Calculated properties

formula & symmetry & case & functional & remark & result & expt. \\
\hline
Mg2ZnCdO4 & P1 & P1 order & B1WC & - & calculated band gap 3.05 eV & - \\
C3Si3N8 & P-6 & - & PBEsol+D3 & - & calculated band gap 2.17 eV & - \\
C12H4N4S3 & Pna21 & at 3 GPa & rVV10 & - & volume 10.7 Å³ per atom & C12H4N4S3 (Pna21) at ambient pressure: volume = 12.41 Å³/atom (173 K, diffraction) \\
W5V3 & Im-3m & +1.2% uniaxial strain along [111] & DFT-r2SCAN & - & lattice constant a 6.206 Å; density 14.90 g/cm³; mean distance to the nearest neighbour 2.678 Å; shortest distance from V to its first shell of neighbours 2.678 Å; longest distance from V to its first shell of neighbours 2.716 Å; mean transverse strain -0.418 % & - \\
RbGaBr6 & P1 & - & DFT-PBEsol & doubtful & hole mass (harmonic mean over directions) 2.641 m_e & - \\
Pt2TiS5Se & Cm & - & r2SCAN+D3(BJ) & - & lattice constant a 12.79 Å; lattice constant b 3.521 Å; lattice constant c 7.987 Å; density 6.452 g/cm³; mean distance to the nearest neighbour 2.380 Å; β of the conventional cell 104.3 ° & - \\
La3Pt3Bi4 & I-43d & +2% biaxial strain in the (001) plane & AM05 & - & density of states within about 0.4 eV of the Fermi level 0.796 states/eV per atom & - \\
Sr2Ca3Pt2 & C2/m & - & DFT-PBEsol & - & calculated band gap 0.00 eV & - \\